First-principles data

Q: What does MS0 give for C40 VSi2 (P6222) (+2% biaxial strain in the (11-20) plane)?
A: The atomic volume is 13.0 Å³/atom.
In experiments on unstrained VSi2 (P6422), the volume is 12.82 Å³/atom (diffraction).

Task: estimate the PBEsol result for zinc-blende AlP (+3.6% axial strain in the [111] direction).
Answer: atomic volume 20.9 Å³/atom